HoIr (space group Pm-3m) by BEEF-vdW -> lattice constant a 3.421 Å [experiment: a = 3.383 Å (diffraction)]
cubic silicon tetraiodide (space group Pa3̄, No. 205) by vdW-DF-cx -> cell volume per atom 40.7 A^3/atom [experiment: volume = 42.98 Å³/atom (diffraction)]
szomolnokite (FeSO₄·H₂O) (space group C2/c, No. 15) by B3LYP -> G (polycrystalline average) 24.6 GPa, Young's modulus of a randomly oriented polycrystal 62.5 GPa, isotropic Poisson's ratio 0.272, elastic tensor component C11 109 GPa, elastic tensor component C12 53.1 GPa, elastic tensor component C13 26.9 GPa
rocksalt europium sulfide by revPBE+D3 -> zone-centre transverse optical phonon frequency 220 cm^-1 [experiment: zone-centre TO phonon = 178.4 cm⁻¹ (cubic, IR measurement)]
KEuGeS4 (space group P21) by hybrid DFT (HSE06) -> cell volume per atom 26.7 A^3/atom [experiment: volume = 25.33 Å³/atom (167 K, diffraction)]
NbN (space group Fm-3m) by BEEF-vdW -> elastic tensor component C33 655 GPa, elastic tensor component C44 68.9 GPa, elastic tensor component C66 68.9 GPa [experiment: C44 = 117 GPa (295 K, neutron scattering)]
Rb2CuVS4 (space group Fddd), on the r2SCAN+rVV10 structure by G0W0@HSE06 -> calculated E_g (direct) 2.97 eV
β-brass (CuZn) (space group Pm-3m) by DFT (r2SCAN) -> formation enthalpy -0.11 eV/atom [experiment: formation enthalpy = -23 kJ/mol]
α-lithium zinc phosphate by r2SCAN+D4 -> formation enthalpy -2.36 eV/atom
orthorhombic perovskite scandium aluminate by BLYP -> G (polycrystalline average) 109 GPa, Young's modulus of a randomly oriented polycrystal 276 GPa, isotropic Poisson's ratio 0.264, elastic tensor component C11 406 GPa, elastic tensor component C12 138 GPa, elastic tensor component C13 115 GPa [experiment: shear modulus = 140 GPa (perovskite, isotropic aggregate)]
CsCl-type cesium bromide by revTPSS -> compression modulus 13 GPa [experiment: bulk modulus = 16.7 GPa]
orthorhombic cobalt orthosilicate (space group Pnma, No. 62) by r2SCAN0 -> calculated E_g (direct) 5.67 eV